{"compound": "Ga4NAs3", "space_group": "P3m1", "method": "DFT (PBEsol)", "electronic DOS in a window of about ±0.2 eV centered on the Fermi energy [states/eV per atom]": 0.084}
{"compound": "C6H12Cl2HgN4S3", "space_group": "P-1", "method": "r²SCAN+rVV10", "atomic volume [Å³/atom]": 11.8}
{"compound": "NaLiGeTeO6", "space_group": "R3", "method": "r2SCAN meta-GGA", "theoretical bandgap energy [eV]": 3.94}
{"compound": "InGa3Al4N8", "space_group": "R3m", "method": "MACE-MPA-0+D3(BJ) (machine-learned potential)", "formation energy [eV/atom]": -0.97}
{"compound": "Sc2In2Al3Sb7", "space_group": "Cm", "method": "r2SCAN meta-GGA", "formation energy [eV/atom]": -0.23}
{"compound": "Sr2BiTaO6", "space_group": "Amm2", "system": "lattice fixed to that of Ba2BiTaO6", "method": "HSE06@PBE", "theoretical bandgap energy [eV]": 2.18}
{"compound": "SbTaO4", "space_group": "Cmc2_1", "method": "HSE06 hybrid DFT", "atomic volume [Å³/atom]": 13.9, "expt.": "SbTaO4 (Pnna): volume = 13.37 Å³/atom (diffraction)"}
{"compound": "polar orthorhombic zirconium dioxide", "system": "+4.5% [010]/[100] shear strain", "method": "HSE06+BSE", "n(589 nm) with excitonic effects": 2.341, "expt.": "unstrained ZrO2 (phase not stated): refractive index = 2.19 (average index)"}
{"compound": "Mo4MnGaSe8", "space_group": "F-43m", "method": "CHGNet 0.3.0 (machine-learned potential)", "atomic volume [Å³/atom]": 20.5}
{"compound": "Ge6Se5Te", "space_group": "C2/m", "system": "-3% biaxial strain in the (010) plane", "method": "r2SCAN meta-GGA", "a-axis lattice constant [angstrom]": 12.90, "b-axis lattice constant [angstrom]": 4.079, "unit-cell edge length c [angstrom]": 11.20, "theoretical density [g/cc]": 5.942, "mean nearest-neighbor separation [angstrom]": 2.680}
{"compound": "Mn2Ta2CSi2", "space_group": "I4/mmm", "method": "HSEsol", "theoretical bandgap energy [eV]": 0.00}
{"compound": "SrNiPt3S5O3", "space_group": "Cm", "method": "r2SCAN meta-GGA", "net magnetic moment μ [μ_B/atom]": 0.15}